Calculated properties

When trigonal barium disilicide (P-3m1) (at 0.5 GPa) is calculated with HSE03, the average DOS within approximately ±0.2 eV of the Fermi level is 0.222 states/eV per atom and the Fermi-surface average of v$_{F}$ is 6.198 10⁵ m/s.
We ran DFT-PBEsol on Mg$_{2}$Be$_{3}$S$_{4}$Se (Imm2) and found that its average electron effective mass is 0.44 m_e.
We ran DFT-PBEsol on RbOsF$_{6}$ (R-3m) and found that its frequency of the lowest Γ-point optical mode (negative values denote imaginary frequencies) is -32.95 1/cm.
When Zn$_{3}$GaAlO$_{6}$ (R3m) is calculated with DFT-PBEsol, the hole effective mass (harmonic mean over directions) is 1.066 m_e, the arithmetic mean of the Voigt and Reuss shear moduli is 49.82 GPa, the Young's modulus E in the Hill approximation is 136.4 GPa, the C11 is 242.9 GPa and the C12 is 165.5 GPa.
When La2B2O4SeS (Cm) is calculated with DFT-r2SCAN (remark: without LO-TO splitting), the top zone-centre optical mode is 1476 1/cm.
When Ca$_{4}$PNBr$_{2}$ (P2/m) is calculated with DFT-PBEsol, the average electron effective mass is 0.47 m_e.
We ran DFT-PBEsol on Zr$_{3}$TiN (Pm-3m) and found that its frequency of the lowest Γ-point optical mode (negative values denote imaginary frequencies) is 165.2 1/cm.
We ran DFT-HSE06 on ScCuIn (P6$_{3}$/mmc) and found that its formation energy from the elements is -0.40 eV per atom.
We ran DFT-r2SCAN on FeMn$_{4}$ (I4/m) (remark: not the ground state; doubtful) and found that its bulk modulus B is 311 GPa.
We ran DFT-r2SCAN on indium(III) phosphate (InPO$_{4}$) (F-43m) and found that its average volume per atom is 22.3 Å3/atom. Experimentally, InPO4 (Cmcm) has a volume of 11.75 Å³/atom (diffraction).
We ran PET-OMAD-S (machine-learned potential) on CoAl2 (Fm-3m) and found that its arithmetic mean of the Voigt and Reuss shear moduli is 62.60 GPa, its Young's modulus E in the Hill approximation is 158.6 GPa, its C11 is 201.9 GPa, its C12 is 69.16 GPa, its C44 is 60.21 GPa and its highest phonon frequency at q = 0 for the cell used in the calculation is 332.3 1/cm.
When Ta$_{2}$NbIrNi$_{2}$ (I4mm) is calculated with DFT (LDA), the average volume per atom is 14.3 Å3/atom.